Q: What does r2SCAN meta-GGA give for LaGaN2 (space group I-42d)?
A: The electron band mass is 0.64 mₑ.

Task: estimate the DFT (PBEsol) result for SnSc3B (space group Pm-3m, cubic).
Answer: minimum eigenvalue of the electron-phonon resistivity tensor ρe-ph at room temperature 53.67 micro-ohm cm, electrical resistivity anisotropy ratio (max/min) 1.00, ρph(77 K) from Ziman's resistivity formula 6.16 micro-ohm cm, temperature coefficient of the phonon-limited resistivity at room temperature 0.41 % per K, Drude relaxation time at room temperature 33.9 fs and plasma frequency (PBEsol) 1.64 eV

Task: estimate the r2SCAN meta-GGA result for Mg6SbPN2 (space group I-42m, tetragonal).
Answer: formation energy -0.80 eV per atom

Task: estimate the r2SCAN meta-GGA result for SnAgCs2Cl5 (space group Ima2, orthorhombic).
Answer: electron band mass 0.91 mₑ

Q: What does HSE06 hybrid DFT give for Li2GeTeO6 (space group R3)?
A: The calculated band-gap energy is 5.26 eV.
When it is measured, the band gap is 4.65 eV (powder, diffuse reflectance).

Task: estimate the r2SCAN meta-GGA result for ScLi3Br6 (space group C2/m, monoclinic).
Answer: magnetization M 0.00 μB/atom

Q: What does r2SCAN meta-GGA give for Na5As2H (space group Cmc21)?
A: The calculated Kane parameter Ep for the transition across the lowest direct bandgap is 0.97 eV and the calculated absorption onset offset E_onset − Eg is 0.13 eV.

Q: What does r2SCAN meta-GGA give for AlPtBaSi2 (space group I4mm, tetragonal)?
A: The mass density is 6.71 g/cm³, the cohesive energy is 4.77 eV per atom and the density of states at the Fermi energy is 0.28 per eV per atom.

Task: estimate the r²SCAN+D4 result for Sb4Br3 (space group P-3, trigonal).
Answer: minimum splitting between the top two valence bands near the VBM 0.00 eV, mh* along the lightest direction 0.37 mₑ, mh* along the heaviest direction 10.36 mₑ, energy separation to the next band at the valence band maximum 0.00 eV and average in-plane mh* 0.37 mₑ

Task: estimate the r²SCAN+rVV10 result for TlNbOF4 (space group Ama2).
Answer: calculated band-gap energy 3.41 eV

Q: What does linear response in PBEsol give for Ga2PtNa (space group Fm-3m, cubic)?
A: The electron-phonon interaction constant λ is 0.47.

Q: What does r2SCAN meta-GGA give for VS3 (space group P21/m, monoclinic)?
A: The mass density is 3.29 g/cm³, the E_hull (compound itself excluded from the hull) is 42 meV atom⁻¹ and the cohesive energy is 4.15 eV per atom.

Task: estimate the r2SCAN meta-GGA result for NbRbS2 (space group R3m, rhombohedral).
Answer: magnetization M 0.00 μB/atom

Q: What does strained cells' levels (r²SCAN, without spin-orbit coupling) give for AuBI4 (space group P-42c, tetragonal) (temperature: 300, bands: hse06, carriers: holes, doping: 19)?
A: The hole deformation potential is 2.4 eV.

Task: estimate the r2SCAN meta-GGA result for half-Heusler PtTiGe.
Answer: mass density 9.97 g/cm³, E_hull (compound itself excluded from the hull) -234 meV atom⁻¹ and cohesive energy 5.71 eV per atom

Q: What does PBEsol, at 300 K with vibrations give for SnPdNa (space group Pnma, orthorhombic)?
A: The PBEsol volume at room temperature including vibrational effects is 21.69 Å³/atom.